Simulation summary

Compound	Symmetry	System	Theory	Atomic volume [Å^3/atom]	experiment
rhombohedral Cr-Os-Co-Al compound CrOsCo<sub>4</sub>Al<sub>2</sub>	R-3m	-	PET-OMat-S (machine-learned potential)	12.1	-
rhombohedral CdInSbTe	R3m	-	PBEsol	34.5	-
orthorhombic Ta-Cr compound Ta<sub>7</sub>Cr	Pmmm	-	PBEsol	16.9	-
Sn2PtS3Se3	P3m1	at 4.5 GPa	rev-vdW-DF2	20.7	-
trigonal ordered Ta<sub>2</sub>V<sub>3</sub>Ge<sub>0.5</sub>Si<sub>0.5</sub>	P-3m1	-	r2SCAN	14.8	-
monoclinic ZrMnO<sub>4</sub> (zirconium manganese oxide)	P2<sub>1</sub>/c	at 6 gigapascals	PBEsol	10.5	-
trigonal Pd-Au-Cu-In compound PdAuCu<sub>3</sub>In	P3m1	-	HSE06	14.9	-
monoclinic Sr<sub>2</sub>Zn<sub>2</sub>As<sub>3</sub> (strontium zinc arsenide)	C2/m	-	r2SCAN	24.0	volume 23.86 Å³/atom (173 K, diffraction)